Calculated properties

rMS-RPBEl gives ScMoN3 (Ama2) (+1.5% biaxial strain in the (100) plane) a volume per atom of 13.7 Å3/atom.
TM predicts that Ga2Se3 (digallium triselenide) (R-3c) has a volume per atom of 21.3 Å3/atom. Measurements on Ga2Se3 (Cc) find a volume of 24.56 Å³/atom (diffraction).
GGA-PBEsol predicts that MgAg2SiTe4 (I-42m) (-3% equibiaxial strain in (100)) has a volume per atom of 29.8 Å3/atom.
r²SCAN predicts that AgP2 (silver diphosphide) (P21/c) (+1% equibiaxial strain in (100)) has a volume per atom of 19.2 Å3/atom. Experimentally, unstrained AgP2 (P21/c) has a volume of 18.76 Å³/atom (diffraction).
SevenNet-l3i5 (machine-learned potential) predicts that SrMn2Sb2 (P-3m1) (+2% equibiaxial strain in (0001)) (remark: not the ground state; doubtful: it relaxed to a cell whose proportions differ from the given one's by over 8%) has a volume per atom of 29.1 Å3/atom.
PET-OMAD-S (machine-learned potential) gives BCT-zinc(II) oxide (uniaxial [001] strain of +2.4%) a volume per atom of 12.4 Å3/atom. Measurements on unstrained ZnO (P63mc) find a volume of 11.90 Å³/atom (298 K, diffraction).
optPBE-vdW predicts that NbRh2Sn (I4/mmm) has a volume per atom of 16.6 Å3/atom.
rev-vdW-DF2 predicts that GeH (P-3m1) has a volume per atom of 17.7 Å3/atom.